| crystal | space group | case | method | remark | result | experiment |
|---|---|---|---|---|---|---|
| FePtPdNi | Pmmm, No. 47 | Ga_Fe defect, 25% Ga-doped | DFT-PBEsol | - | lattice constant a 3.595 Å; lattice constant b 3.812 Å; lattice constant c 3.829 Å; mean distance from the doped site to its 12 nearest neighbours 2.669 Å; change in volume per atom 0.534 % | - |
| InGa2N3 | P3m1, No. 156 | neutral V_N defect (site 2 of 6), 36 atoms per supercell | DFT-PBEsol | - | mean outward shift of the defect site's first shell of neighbours 0.000 Å; largest shift of a host atom 0.128 Å | - |
| GeSiO4 | C2221 | (110) surface, 10.2 Å film | DFT-PBE | - | calculated band gap 3.9 eV | - |
| NbWMo | Cmcm, No. 63 | (001)-oriented surface, 4.6 Å thick | DFT-PBE | - | mean distance to the nearest neighbour 2.638 Å; distance between the film's outermost nuclei 2.348 Å; shortest distance between two atoms 2.534 Å | - |
| indium arsenide | Pa-3, No. 205 | - | DFT (r2SCAN) | - | lattice constant a 7.476 Å; density 6.033 g/cm³; mean distance to the nearest neighbour 2.619 Å; shortest distance between two atoms 2.619 Å | InAs (F-43m): density 5.68 g/cm³ (300 K) |
| InSbSTe2 | R3m, No. 160 | isolated sheet, 1 ML | DFT (LDA) | doubtful | electron affinity 5.5 eV | - |
| In4AlAs2Sb3 | Cm, No. 8 | (010)-oriented surface, 4.5 Å thick | PBE+D3(BJ) | - | electron affinity 3.4 eV | - |
| AgInSn | Amm2, No. 38 | (010)-oriented surface, 3.5 Å thick | DFT-PBE | - | density of states within about 0.2 eV of the Fermi level 0.623 states/eV per atom | - |
| marcasite iron ditelluride | - | As_Te defect, 1 out of 16 | DFT-PBEsol | - | density of states within about 0.4 eV of the Fermi level 0.363 states/eV per atom | - |
| CGeSi4 | Imm2, No. 44 | (100)-oriented surface, 5.4 Å thick | DFT-PBEsol | - | mean distance to the nearest neighbour 2.128 Å; distance between the film's outermost nuclei 4.732 Å; shortest distance between two atoms 1.875 Å | - |
| cubic ceria | - | La_Ce defect, 25% La-doped | hybrid DFT (HSE06) | - | calculated widest gap near the Fermi level 3.087 eV; calculated gap between filled and empty levels 0.000 eV | undoped CeO2 (fluorite, Fm-3m): band gap 3.23 eV (diffuse reflectance) |
| YInAl2N4 | R3m, No. 160 | (11-20)-oriented surface, 4.7 Å thick | DFT-PBE | - | ionization energy 4.1 eV | - |
| Sb2SeTe2 | Cm, No. 8 | Si_Sb defect (site 2 of 4), 12.5% Si-doped | DFT (LDA) | - | calculated gap between filled and empty levels 0.000 eV | - |
| Ga3AlO6 | Cm, No. 8 | Sc_Ga defect (site 3 of 3), 1 out of 9 | DFT-PBE | doubtful: it includes the strain energy of another functional's geometry | substitution energy -3.8 eV | - |
| δ-hafnium nitride | - | C_N defect, 1 out of 16 | WC | - | density of states within about 0.4 eV of the Fermi level 0.279 states/eV per atom | - |
| Sr2ZrRuO6 | I4/m, No. 87 | - | LAK | - | density of states within about 0.4 eV of the Fermi level 0.257 states/eV per atom; spin polarisation near the Fermi level -99.96 %; largest spin moment on one atom 1.514 μB | - |
| Mn2Pt3Ni3 | P4mm, No. 99 | neutral Ni_Pt defect (next to 4 Mn, 4 Ni and 4 Pt), 32 atoms per supercell | DFT (r2SCAN) | - | density of states within about 0.4 eV of the Fermi level 0.587 states/eV per atom; spin polarisation near the Fermi level -21.32 %; net spin moment of the cell 42.34 μB; largest spin moment on one atom 3.777 μB | - |
| Zr3CN2 | Immm, No. 71 | (010)-oriented surface, 4.6 Å thick | DFT (r2SCAN) | - | work function 2.2 eV | - |
| CaAlSi | - | (11-20) film, about 10 Å thick (on the ordered crystal's own axes) | DFT-PBE | - | density of states within about 0.2 eV of the Fermi level 0.458 states/eV per atom | - |
| Mo2S3Se | P21/m, No. 11 | isolated sheet, 2-layer-thick film | r2SCAN+D3(BJ) | - | cleavage energy 0.5 J/m² | - |
| InGaN2 | P3m1, No. 156 | (11-20)-oriented surface, 6.7 Å thick | HSE06@PBE | - | electron affinity 4.4 eV | - |
| NiFe | Pmma | (001) surface, 17.2 Å film | DFT-PBEsol | - | surface energy 2.4 J/m² | - |
| zinc-blende indium nitride | - | As_N defect, 1 out of 16 | PET-MAD-S 1.6 (machine-learned potential) | - | substitution energy 0.9 eV | - |
| wollastonite-1A (calcium metasilicate) | - | In_Si defect (site 2 of 3), 1 out of 6 | MACE-MPA-0 (machine-learned potential) | - | substitution energy 6.7 eV | - |
| O3-NaTiO2 | - | Co_Ti defect, 1 out of 7 | LAK | doubtful: it includes the strain energy of another functional's geometry | substitution energy 2.2 eV | - |
| frankdicksonite (barium fluoride) | - | - | hybrid DFT (HSE06) | - | calculated smallest direct gap 8.640 eV | smallest direct gap 11.0 eV (fluorite, single crystal, Γ15-Γ1 interband transition, above exciton peak, reflection spectra) |
| Rh2O3 | R-3c | (0001) surface, 4.6 Å film | optB88-vdW | - | electron affinity 5.1 eV | - |
| CoNiGe2Si2 | R-3m, No. 166 | - | DFT-PBEsol | - | volume 14 Å³ per atom | - |
| ZrWAlC | P-6m2, No. 187 | Ta_Zr defect, 1 out of 8 | DFT (r2SCAN) | - | lattice constant a 3.139 Å; lattice constant c 13.88 Å; mean distance from the doped site to its 3 nearest neighbours 2.176 Å; change in volume per atom -1.130 % | - |
| CsK2RbI2Br2 | I-4m2, No. 119 | neutral Cs_K defect (next to 2 Br and 4 I), 32 atoms per supercell | DFT-PBE | - | mean outward shift of the defect site's first shell of neighbours 0.150 Å; largest shift of a host atom 0.173 Å | - |
| wurtzite GaN | P63mc | (10-10) surface, 11.2 Å film | DFT-PBE | - | electron affinity 4.2 eV | electron affinity 4.06 eV ((10-10) face, scanning tunnelling spectroscopy in vacuum) |
| Al3InN4 | Cm, No. 8 | (010)-oriented surface, 6.4 Å thick | hybrid DFT (HSE06) | - | calculated band gap 2.9 eV | - |